Heusler VCo2Al
functional: PBEsol
magnetic moment per atom: 0.50 μ_B/atom
measured: saturation moment per atom 0.4875 μB

ordered In0.25Ga0.75N (P3m1)
functional: SevenNet-l3i5 (machine-learned potential)
volume: 12.8 Å³/atom

ordered In0.5Ga0.5Se0.75Te0.25 (P3m1)
functional: PET-OMAD-S+D3(BJ) (machine-learned potential)
Hill-averaged shear modulus GH: 18.27 GPa
Young's modulus (Voigt–Reuss–Hill average): 46.79 GPa
elastic modulus C11: 73.95 GPa
elastic modulus C12: 26.40 GPa
elastic modulus C13: 17.14 GPa
elastic modulus C33: 55.89 GPa

scandium chloride, sheet
functional: WC
EA: 4.17 eV

NbV2MoS6 (R3)
functional: PBEsol
a: 5.654 Å
lattice parameter c: 17.41 Å
calculated density: 4.995 g/cm^3
mean nearest-neighbor separation: 2.356 Å
shortest Nb–neighbor distance in the first coordination shell: 2.408 Å
longest Nb bond length in the first coordination shell: 2.467 Å

rock-salt gallium arsenide
functional: CHGNet 0.3.0 (machine-learned potential)
Debye temperature from elastic constants: 154.4 K
measured: GaAs (zincblende, F-43m): Debye temperature 344 K (300 K)

ordered In0.25Al0.75N (P3m1), at 2 GPa
functional: PBE
orientationally averaged electronic relative permittivity εr,∞: 5.272

ScZn2Te3F (P-6m2)
functional: r2SCAN
formation enthalpy: -1.15 eV atom⁻¹